First-principles data

r²SCAN predicts that vacancy-compensated Al-doped Hf₀.₂₅Zr₀.₇₅O₂ (monoclinic, P21/c) with 6.25% Al on cation sites and 1.56% vacancies on O sites (stress-free, one quasi-random Zr23Hf7Al2O63 cell) has a mean static dielectric constant at fixed strain of 18.8, a smallest principal static relative permittivity, strain-clamped of 15.9, an ε2^S (static, ε1^S ≤ ε2^S ≤ ε3^S, principal values) of 19.3 and a largest principal static dielectric constant at fixed strain of 21.3.
HSE06 on r2SCAN geometries gives an O atom (bonded to 1 In and 2 Ga; 3.88 Å from the defect) at an O vacancy with one H 2.6 Å away (charge -1; as H on metal; the missing O was bonded to 3 In; the metals nearest to the vacant site are In at 1.5 Å, In at 2.0 Å, In at 2.3 Å, Ga at 3.1 Å and Zn at 3.2 Å) in amorphous indium gallium zinc oxide with an atomic ratio of In:Ga:Zn = 2:3:1 (remark: such values missed their lab check; a learned potential made the glass; metals trap two of the electrons, and in HSE06 such forms are almost never as stable as charge +1) a C_Q (e²qQ/h) of ¹⁷O of -5.74 MHz.
HSE06 on r2SCAN+rVV10 geometries predicts that polar orthorhombic (Pca21) HfO2 with Sr on 6.25% of the cation sites and compensating vacancies on 3.12% of the O sites (clamped to the polar phase's (111) plane at -2% biaxial strain, in its own lowest orientation, one quasi-random Hf30Sr2O62 cell) (remark: not checked against measurements) has a top of the occupied states relative to that of the polar orthorhombic Pca2_1 film, anion-aligned of 0.00 eV and an anion-aligned conduction band edge, with the polar Pca21 film's conduction band edge as zero of 0.00 eV.
r2SCAN+rVV10 predicts that a neutral Al atom on In's site in bare InAs(110) surface (1.57 nm² cell) has a ⟨d(Al–host)⟩ for the bonds of Al in the top atomic layer of 2.44 Å, an average aluminum–host bond length (aluminum in the second atomic layer) of 2.49 Å, a mean Al–host bond length with Al two atomic layers below the topmost layer of 2.48 Å, a fourth-layer mean Al–host bond length of 2.49 Å and a mean Al-host bond distance (Al in the 6th atomic layer) of 2.49 Å.
B3LYP-D4/C-PCM predicts that the third transition state in the aqueous cleavage of the Si-H bond of SiH(CH3)2-H (a cluster model of hydrogen-rich SiC or SiCO) by OH⁻ (3 further explicit waters, etchant at 1 mol/L, associative path; at this point: H transfer) has a Si–H(leaving group) distance of 3.403 Å and an imaginary frequency (absolute value) of 870 cm-1.
RPBE gives cubic aluminium arsenide (F4̄3m) (in uniaxial strain normal to (111), lateral lattice held) a true stress at 1.2% tensile strain of 1.54 GPa, a true stress at 3% tensile strain of 3.69 GPa, a true stress at 6% tensile strain of 6.83 GPa, a true stress at 9% tensile strain of 9.33 GPa, a true stress at 12% tensile strain of 11.0 GPa and a true stress at 15% tensile strain of 11.8 GPa.
LAK on r2SCAN geometries gives an O atom (bonded to 2 In and 1 Zn; 2.95 Å from the defect) at an O vacancy (charge +2; the missing O was bonded to 2 In, 1 Ga and 1 Zn; nearest metals Zn at 2.0 Å, Ga at 2.5 Å, In at 2.6 Å, In at 2.7 Å and Ga at 2.8 Å) in amorphous indium gallium zinc oxide with an atomic ratio of In:Ga:Zn = 2:1:2 (remark: such values missed their lab check; a learned potential made the glass) a C_Q (e²qQ/h) of ¹⁷O of 5.07 MHz.
PBEsol on rescaled r2SCAN geometries predicts that an extra Cl atom in amorphous Ta50N32O18 (in one cell, at the highest saddle of the easiest endless path, with nearby atoms Ta 2.30, Ta 2.33, Ta 2.45, N 2.48, N 2.62, Ta 2.65, Ta 2.90 Å away, without zero-point energy) (remark: not checked against measurements; a cell of the glass isn't fully settled; the settled glass's own saddles weren't calculated, which makes the barrier unsure; an unconverged hop may be higher; for H in metallic glasses such barriers are mostly above the measured ones; a learned potential made the glass) has an Ea,perm (per atom, vs. Cl₂ gas) of 3.33 eV.
PW6B95-D3(BJ)//ωB97X-D3(BJ) predicts that the gas-phase reaction NbF₃I₂ + HI → NbF₂I₃ + HF (remark: the same calculation in ωB97M-V missed its lab check on transition metals' reaction enthalpies) has a heat of reaction ΔH at 298 K of 20.4 kJ mol⁻¹.
TASK predicts that interstitial hydrogen close to the interface of SiO₂ with the (11̄00) face of 4H-SiC (1.8 Å into the amorphous SiO2 from interface 2, bonded to 1 O at charge +1, bonded to 1 C at charge -1) (remark: one site in one model; the H stays a proton, with its electrons on the stack's own atoms; not converged with the cell's size; its depth differs with its charge; the same calculation in HSE06 missed its lab check) has an effective U for charge state 0 of 0.33 eV.
r2SCAN+rVV10 gives an O atom (bonded to C, and to 2 Zn of the surface) of intact adsorbed hexafluoroacetylacetone (enol) on hydroxyl-terminated wurtzite ZnO(0001) with bridging OH at a surface density of 5.6 nm⁻² (coverage 0.92 per nm²) (remark: the slab has an unscreened polarization field; a bond of the surface opens) an oxygen–carbon bond length of 1.32 Å, a minimum O–Zn bond distance to the substrate of 2.23 Å, a max. O-Zn bond length (adsorbate-substrate) of 2.24 Å and a vertical distance above the highest heavy atom of the adsorbate-free surface of 0.1 Å.
r2SCAN with a full core hole gives an O atom (neighbours Ga at 1.80 Å (which has 4 O), Ga at 1.83 Å (4 O), In at 2.22 Å (4 O); 3.0 Å from the defect) at an O vacancy (charge 0; the missing O was bonded to 1 In and 3 Ga; nearest metals In at 1.8 Å, Ga at 1.9 Å, Ga at 2.3 Å, Ga at 2.3 Å and Ga at 3.2 Å) in amorphous In-Ga mixed oxide with a molar In-to-Ga ratio of 1:2 (1 eV broadening, energy scale calibrated to ZnO's measured peak) (remark: such values missed their lab check; a learned potential made the glass) an oxygen K-edge XAS onset (0.25 Mb cross-section threshold) of 532.20 eV, a centroid energy of the O K-edge absorption spectrum between 528 and 548 eV of 539.02 eV, an O K-edge XAS peak position (1st of 4 peaks) of 534.3 eV, an O K-edge absorption peak energy (2nd of 4 peaks) of 536.7 eV, an energy of the 3rd of 4 peaks in the O K-edge XAS spectrum of 541.1 eV and a location of the 4th of 4 maxima in the O K-edge absorption cross-section of 546.6 eV.
RPBE//r2SCAN+rVV10 gives the reaction O-H* + SiMe4 → O-SiMe3* + CH4 (first ligand exchange) on amorphous SiO₂ surface with 4.1 OH groups per square nanometer (1.45 nm² cell) (remark: r2SCAN+rVV10 missed its lab check on barriers; one patch of a glass that a learned potential made; the reference surface relaxed to a lower form) an energy barrier relative to the adsorbed reactants of 1.49 eV, an ETS relative to the separated reactants of 1.86 eV, a reverse activation energy relative to the adsorbed products of 2.79 eV and an overall kinetic barrier (largest E_later − E_earlier over all pairs of states, counting desorption) of 1.86 eV.
LAK on r2SCAN geometries gives an O atom (bonded to 2 In and 1 Zn; 3.20 Å from the defect) at an O vacancy with one H 2.0 Å away (charge -1; as H on metal; the missing O was bonded to 3 In; the metals nearest to the vacant site are In at 1.7 Å, In at 1.7 Å, In at 2.2 Å, Ga at 3.6 Å and Ga at 3.6 Å) in amorphous indium gallium zinc oxide with an atomic ratio of In:Ga:Zn = 3:1:2 (remark: such values missed their lab check; a learned potential made the glass; metals trap two of the electrons, and in HSE06 such forms are almost never as stable as charge +1) a C_Q (e²qQ/h) of ¹⁷O of 3.04 MHz.
LAK on r2SCAN+rVV10 geometries predicts that 2H-MoS₂ (space group P63/mmc) with F replacing 1% of the S atoms (3.7×10²⁰ cm⁻³) (bulk layered crystal, periodic array of neutral dopants, at the undoped r2SCAN+rVV10 lattice, site symmetry m, no spin-orbit coupling) (remark: not checked against measurements; another form is close in energy, and other methods may prefer it) has a calculated mean in-gap impurity-band position ⟨EIB⟩ − E_VBM (majority spin) of 0.20 eV, a calculated E_min − E_VBM for the majority-spin impurity band in the gap of 0.19 eV, a calculated top of the majority-spin in-gap impurity band relative to the VBM of 0.20 eV, a majority-spin in-gap impurity band (IB) filling factor of 100 %, a F character of the majority-spin in-gap impurity band of 5 % and a degree of localisation of the majority-spin in-gap impurity band on the atoms neighbouring F of 62 %.
optB86b-vdW on r2SCAN geometries gives a Sn atom occupying a B lattice site in hexagonal hafnium diboride (P6/mmm) (remark: not checked against measurements; may not be converged with the cell's size) a Sn impurity formation energy, referenced to bulk Sn and bulk B of 7.93 eV.
RPBE//rev-vdW-DF2 gives the reaction Ru(Me-amd)2(CO)2* → Ru(CH3NC(CH3)NCH2)(Me-amd)(CO)2* + H* on Ru(10-15) precovered with 1.8 Me-amd per nm² (1.69 nm² cell, Me-amd: N,N'-dimethylacetamidinate) (remark: it binds differently on the clean surface) a coverage-induced shift of the transition-state energy from its clean-surface value, both relative to the gas phase of 2.72 eV.
rev-vdW-DF2 predicts that the reaction Ni(tmeda)Cl2* → Ni(CH3N(CH2)CH2CH2N(CH3)CH3)Cl2* + H* on Ni/Si-terminated NiSi(111) precovered with 3.9 I per nm² (1.54 nm² cell, tmeda: tetramethylethylenediamine) (remark: this method missed its lab check on clean surfaces' barriers; the barrier may be too high, as the path starts above the reactants' lowest state; the barrier may be too low, as DFT didn't follow the whole path; it binds differently on the clean surface) has a coverage-induced shift of the transition-state energy from its clean-surface value, both relative to the gas phase of 0.86 eV.
PBE0-D3(BJ) on r2SCAN+rVV10 geometries predicts that the reaction Se-Se + H2O → Se-OH + H-Se of one molecule with one Se-Se bond in vitreous As₂Se₃ (at one 2.36 Å bond picked as typical, with the attacked Se bonded to 1 Se and 1 As, and the leaving Se to 1 Se and 1 As at an angle of 108° to the bond) (remark: the same calculation in r2SCAN+rVV10 missed its lab check on reaction energies; a learned potential made the glass) has an energy change on reaction, starting from the free gas and the gas-free glass (negative when favoured) of 1.23 eV.
r2SCAN+rVV10 predicts that the band of the symmetric Hf-O stretch of OH bonded to two Hf (2 modes per cell) at the reacting site after the step O-H* + HfCl4 → O-HfCl3* + HCl on amorphous HfO₂ surface with 6.7 OH groups per nm² (1.2 nm² cell) (remark: one small patch, and a learned potential made the glass; the product may have lower forms) has an avg. bond length (stretching bonds) of 2.133 Å and a Cartesian IFC between the bonded atoms in the bond direction of 7.6 eV/Å².
G0W0@ωB97X-D3(BJ)//ωB97X-D3(BJ) predicts that gaseous CoCp(CO)(OH2) (name: aqua(carbonyl)(cyclopentadienyl)cobalt) (remark: not checked against measurements; a ground state's spin is unsure) has a vertical ionization energy from occupied level 7 (counted from the HOMO, degenerate levels as one) of 8.5 eV, a vertical ionization energy from occupied level 8 (counted from the HOMO, degenerate levels as one) of 8.6 eV, a vertical ionization energy from occupied level 9 (counted from the HOMO, degenerate levels as one) of 9.0 eV, a vertical ionization energy from occupied level 10 (counted from the HOMO, degenerate levels as one) of 9.9 eV, a vertical ionization energy from occupied level 11 (counted from the HOMO, degenerate levels as one) of 10.1 eV and a vertical ionization energy from occupied level 12 (counted from the HOMO, degenerate levels as one) of 12.7 eV.
r2SCAN with semicore states gives an O atom (bonded to 3 In and 1 Zn at 1.96 to 2.23 Å) in amorphous In-Zn mixed oxide with a molar In-to-Zn ratio of 1:1 (defect-free, quenched sample 5) (remark: such values missed their lab check; a learned potential made the glass) a C_Q (e²qQ/h) of ¹⁷O of -1.65 MHz.
PBEsol on HSE06 geometries gives a Ga atom occupying an Al lattice site adjacent to a Ga atom occupying an Al lattice site in α-aluminum(III) oxide (R3̄c) (charge +1, spin 1/2, about C1 symmetry, nucleus: Ga with 5 O at 1.84 to 2.04 Å, part of the defect, 2.39 Å from the atom with the most spin) (remark: the isotropic part lacks core polarization) an A_iso(⁶⁹Ga) of -29.9 MHz and a dipolar hyperfine coupling T(⁶⁹Ga) (A∥ = A_iso + 2T) of 1.65 MHz.
LC-ωPBE-D3(BJ)/SMD//B3LYP-D4 with no outer waters gives the aqueous conversion of [Pb(H3SiO4)2(H2O)2] (distorted seesaw, singlet, ligand bound by 2 O, protonated at O ×6) to [Pb(H3SiO4)(H4SiO4)(OH)(H2O)] (seesaw, singlet, ligand bound by 1 O and 1 OH, protonated at O ×6 and coordinated O) (balanced by liquid water; ligand, in any protonation state: silicate) (remark: not checked against measurements) a ΔG° at 25 °C of 7.5 kJ mol⁻¹.
rev-vdW-DF2 predicts that a 5-atom Nb cluster on monolayer MoTe2 (unreacted with the surface) (remark: the same calculation in r2SCAN+rVV10 missed its lab check; the flat form isn't level) has an E_upright/heaped − E_flat of -1.44 eV.
harmonic transition-state theory on optB88-vdW//rev-vdW-DF2 predicts that the reaction Ti(CH3)2Cp2* → Ti(CH2)(CH3)Cp2* + H* on Si/Ti-terminated Ti5Si3(0001) (remark: the same calculation in rev-vdW-DF2 missed its lab check on barriers; a bond is so stretched that an adsorbate may be little more than its pieces; the program warned about an electronic state; an adsorbate's ring lies on the surface, and has nearly left its metal; only an estimate, as no saddle converged) has a 300 °C reverse rate constant per site at unit coverages, log10(k/s⁻¹) of -6.9.
HSE gives a Ni atom occupying a Si lattice site in 3C-carborundum (3C polytype, charge +1, spin 1/2, about C3v symmetry, nucleus: C with 4 Si at 1.88 to 1.89 Å, 4.72 Å from the atom with the most spin, mean of 3 alike) a smallest-magnitude principal value of the ¹³C hyperfine tensor of 6.72 MHz, a ¹³C hyperfine tensor eigenvalue with the second-largest absolute value of 6.75 MHz, a largest-magnitude principal component of the carbon-13 HFC tensor of 14.7 MHz and a core-polarization correction to the ¹³C Fermi-contact hyperfine coupling of -2.60 MHz.
ωB97X-D3(BJ) gives CpNiNO + HCOOH → Ni(HCOO)(NO) + CpH (gas phase) (remark: spin-contaminated) a d(Ni-C) for the reacting bond of reactant 1 of 2.14 Å, a MBO(Ni–C) for the reacting bond in the first reactant of 1.74 and a Ni Hirshfeld charge (first reactant) of 0.17 e.
As measured, IrAl (Pm-3m) has a formation enthalpy of -185.5 kJ/mol (powder, direct synthesis calorimetry). optB86b-vdW on r2SCAN geometries gives cubic IrAl (Pm3̄m) a ΔEf of -0.93 eV per atom.
PBEsol on HSE06 geometries gives an Y vacancy adjacent to a N atom occupying an O lattice site in bixbyite yttrium sesquioxide (charge 0, spin 1, on the Y site with 6 O at a mean 2.28 Å, about C1 symmetry) (remark: such values missed their lab check; not corrected for spin contamination) a spin-spin contribution to the zero-field splitting D of 31902 MHz and an absolute value of the rhombic ZFS parameter E (spin-spin part) of 196 MHz.
DD-r2SCAN + one-dimensional multiphonon theory with HSE06 coupling gives a Pt atom occupying a Ti lattice site in rutile (titanium(IV) oxide) (net spin 1 μB at charge +1 and 0 μB at charge 0) (remark: depends on the cell's size; the host also self-traps holes; from an extrapolated curve; near or past the s-wave limit, so it only shows fast capture; such values missed their lab check badly, and real capture can be far faster) a hole trapping cross-section at 300 K, direct multiphonon mechanism, trap charge 0 before capture of 2e-14 cm².
r²SCAN predicts that the (110) facet of cubic barium metastannate (Pm3̄m) (cubic perovskite structure, 17.5 Å slab, with a stepped cut in a cell of 5.84 × 8.27 Å, for the Ba atom 0.99 Å below the outermost atom) (remark: may depend on the slab's thickness) has a q_Bader of 1.59 e and a minimum Ba-O distance of 2.619 Å.